Task: estimate the LAK result for Nb3Ti2N5 [I4/mmm].
Answer: heat of formation -1.4 eV per atom

Task: estimate the DFT (LDA) result for TiMoCN [P3m1].
Answer: heat of formation -1.0 eV per atom

Q: What does WC give for ordered HgS0.5Se0.5 [No. 156]?
A: The heat of formation is -0.3 eV per atom.

Task: estimate the AM05 result for AuCu3-type YPd3.
Answer: heat of formation -0.8 eV per atom
As measured, YPd3 (Pm-3m) has a formation enthalpy of -316 kJ/mol (direct synthesis calorimetry).

Q: What does vdW-DF-C09 give for rock-salt SnAs [Fm-3m]?
A: The heat of formation is -0.1 eV per atom.

Q: What does DFT (PBEsol) give for GeSc2Te4 [I-4m2]?
A: The heat of formation is -0.8 eV per atom.

Task: estimate the WC result for HfWCSi [No. 160] (remark: doubtful: it includes the strain energy of another functional's geometry).
Answer: heat of formation -0.4 eV per atom

Task: estimate the DFT (PBEsol) result for RbAu3BrICl2 [No. 123].
Answer: heat of formation -0.2 eV per atom

Q: What does DFT (r2SCAN) give for Ga2AlBN4 [No. 156] (remark: doubtful: it includes the strain energy of another functional's geometry)?
A: The heat of formation is -0.8 eV per atom.

Q: What does DFT (LDA) give for ordered In0.75Ga0.25As0.5P0.5 [No. 160]?
A: The heat of formation is -0.2 eV per atom.

Q: What does SCAN give for Ag3Pd3Sn2 [Pmm2] (remark: doubtful: it includes the strain energy of another functional's geometry)?
A: The heat of formation is -0.2 eV per atom.

Task: estimate the DFT (r2SCAN) result for LaCd4 [No. 139].
Answer: heat of formation -0.3 eV per atom

Task: estimate the DFT (PBE) result for Hf4AuAgAl6 [C2/m] (remark: doubtful: it includes the strain energy of another functional's geometry).
Answer: heat of formation -0.4 eV per atom

Task: estimate the DFT (PBEsol) result for Re3P [No. 121].
Answer: heat of formation -0.1 eV per atom

Q: What does DFT (PBEsol) give for TaWO5 [No. 38]?
A: The heat of formation is -2.5 eV per atom.

Task: estimate the rVV10 result for WSTe [R3m] (remark: doubtful: it includes the strain energy of another functional's geometry).
Answer: heat of formation -0.1 eV per atom

Q: What does MACE-MPA-0 (machine-learned potential) give for LiAlTi2O6 [No. 25] (remark: doubtful: it relaxed to a cell whose proportions differ from the given one's by over 8%)?
A: The heat of formation is -2.8 eV per atom.

Q: What does DFT (PBEsol) give for HfZr2TaSi4 [No. 25]?
A: The heat of formation is -0.5 eV per atom.

Q: What does SevenNet-l3i5 (machine-learned potential) give for Cu2GaAlO4 [P-3m1]?
A: The heat of formation is -1.7 eV per atom.

Task: estimate the revTPSS result for CSi5 [No. 156].
Answer: heat of formation 0.2 eV per atom

Task: estimate the SevenNet-0+D3(BJ) (machine-learned potential) result for HgF [No. 139].
Answer: heat of formation -1.2 eV per atom
Experiment gives it a formation enthalpy of -485 kJ/mol for Hg2F2, or -1.26 eV/atom (298 K).

Q: What does revTPSS give for ordered SnS1.25Se0.75 [No. 6] (ordered Pm structure with 46% unlike-atom pairs) (remark: doubtful: it includes the strain energy of another functional's geometry)?
A: The heat of formation is -0.4 eV per atom.

Task: estimate the DFT (LDA) result for InBN2 [No. 59] (remark: doubtful: it includes the strain energy of another functional's geometry).
Answer: heat of formation -0.3 eV per atom

Q: What does DFT (PBE) give for DyNiSn4 [Cmmm]?
A: The heat of formation is -0.3 eV per atom.